Computed values

BeIn2O4 (Pnma) | HSE06 | computed band gap 3.38 eV
Li3Cu(SO4)2·2H2O (P1) | an optimally tuned hybrid with spin-orbit coupling | computed band gap 6.69 eV
Ba2TiO4 (I4/mmm) | HSE06 | computed band gap 3.29 eV
SbAsSe3 (P2_1/c) | HSE06+D3 | computed band gap 1.34 eV
ScNbN2 (P63/mmc) | HSE06 | computed band gap 0.43 eV
RaCu2TiS4 (Ama2) | HSE06 | computed band gap 2.45 eV
W3Si4As2 (I4/mmm) | HSE06 | computed band gap 0.00 eV
BeAl2SiN4 (Pna2_1) | r2SCAN | computed band gap 5.43 eV
CsNa2CuAg2Sb2 (C2/m) | QSGW | computed band gap 1.40 eV
Li3ScHfO5 (Cm) | HSE06 | computed band gap 5.96 eV
Ba15Sc16Ir4O45 (C2/m) | HSEsol | computed band gap 3.16 eV
ScAsS (Pnma) | HSE06 | computed band gap 0.47 eV
RhPtSb2 (P-3m1) | r2SCAN | computed band gap 0.00 eV
double perovskite Sr2YBiO6 | an optimally tuned hybrid with spin-orbit coupling | computed band gap 4.54 eV
MgAl28O42 (P3) | PBE0 | computed band gap 5.20 eV
ordered Mg0.75Zn0.25Te (I-42m) | HSE06 | computed band gap 2.94 eV
Cu8As15TeO48 (C2) | r2SCAN | computed band gap 0.00 eV
La2Hf2O7 pyrochlore | HSEsol | computed band gap 5.85 eV; vs expt.: La2Hf2O7 (Fd-3m): band gap 5.6 eV (film, photoconductivity)
Sr3LuInO6 (R-3c) | HSE06 | computed band gap 4.77 eV
CsRbCd2BrCl5 (Pmc2_1) | HSE06 | computed band gap 3.13 eV
ordered Ge0.125Si0.875 (Pbam) | HSE06 | computed band gap 1.34 eV
YZrRh2 (Fm-3m) | r2SCAN | computed band gap 0.00 eV
Sr16LaZr7O32 (P-1) | r2SCAN0 | computed band gap 2.15 eV
Ga2Sn2S5 (Pna2_1) | HSE06 | computed band gap 2.33 eV; vs expt.: Ga2Sn2S5 (orthorhombic): band gap 2.02 eV
Sc2BeB2C (P-6m2) | r2SCAN | computed band gap 0.00 eV
CsMgTeBr (P-42m) | HSE06 | computed band gap 3.41 eV
FeSi-type RuSi (P2_13) | an optimally tuned hybrid with spin-orbit coupling | computed band gap 0.28 eV; vs expt.: band gap 0.31 eV (activated resistivity)
Bi2ZnO4 (Pnma) | HSE06 | computed band gap 3.22 eV
Zn30OTe23S6 (P1) | HSEsol | computed band gap 1.36 eV
ZnGa2SnN4 (Pc) | HSEsol | computed band gap 2.24 eV
CeTi7O16 (Cm) | HSE06 | computed band gap 3.23 eV
Cu16Al16SnTe15S16 (P1), nonmagnetic calculation | B3LYP | computed band gap 1.74 eV